1. 2H-WSSe in P63mc, No. 186, 2D form, 2 layers: PBE+D3(BJ) cleavage energy Ecl 0.64 J m⁻²
2. Zn3Ge in I4/mmm, No. 139: PET-OMat-S (machine-learned potential) ΔEf 0.12 eV/atom
3. Fe2PtPd in P4/mmm, No. 123: PBE cell length a 2.719 Å, unit-cell parameter c 7.529 Å, ρ 12.32 g/cm³, average nearest-neighbor distance 2.690 Å, shortest interatomic distance 2.689 Å
4. MoO3 in P4/nmm, No. 129: SevenNet-0 (machine-learned potential) volume 14.8 Å^3/atom [expt.: MoO3 (Pnma): volume 12.68 Å³/atom (diffraction)]
5. InS in P63/mmc, No. 194, silicon dopant on an indium site, 1 in 16: LDA (remark: doubtful) cell spin magnetic moment 0.000 Bohr magnetons, max. atomic spin moment ms 0.000 Bohr magnetons
6. TiNbSi4(0 1 0) slab in Amm2, No. 38, 3.5 Å film: PBEsol density of states within about 0.2 eV of the Fermi energy 0.965 states/eV per atom
7. wurtzite AlAs(10-10) slab in P63mc, No. 186, 17.4 Å film: PBEsol electron affinity 3.88 eV [expt.: AlAs (F-43m): electron affinity 3.5 eV (approximate value)]
8. SnSi5 in P3m1, No. 156: MACE-MPA-0 (machine-learned potential) volume 22.8 Å^3/atom
9. InAlO3 in R32, No. 155, lead dopant on an indium site, 1 in 8: LDA (remark: doubtful: it includes the strain energy of another functional's geometry) substitution energy E_sub 2.93 eV
10. c-TiS2(0 0 1) slab, 7.4 Å film: PBE E_surf 0.37 J m⁻²
11. 3R-NbS2, 2D form, 2 layers: optB88-vdW density of states within about 0.2 eV of the Fermi energy 0.961 states/eV per atom
12. In2Ga4P3As3 in Cm: PBE ΔEf -0.32 eV/atom
13. HfSiC2 in P63mc, under +0.8% of biaxial strain in the (0001) plane (on the ordered crystal's own axes): PBEsol cell length a 3.369 Å, unit-cell parameter c 10.65 Å
14. vacancy-ordered double perovskite Cs2MoCl6 in Fm-3m, (111) surface, 12.2 Å film: r2SCAN electron affinity 5.11 eV
15. ZrTiS2Se2 in Pm, sheet, 2 layers: r2SCAN (remark: doubtful) electron affinity 5.57 eV
16. triclinic Mn4Al11, iron dopant on an aluminum site (site 3 of 6), 1 in 22: PBEsol substitution energy E_sub 0.83 eV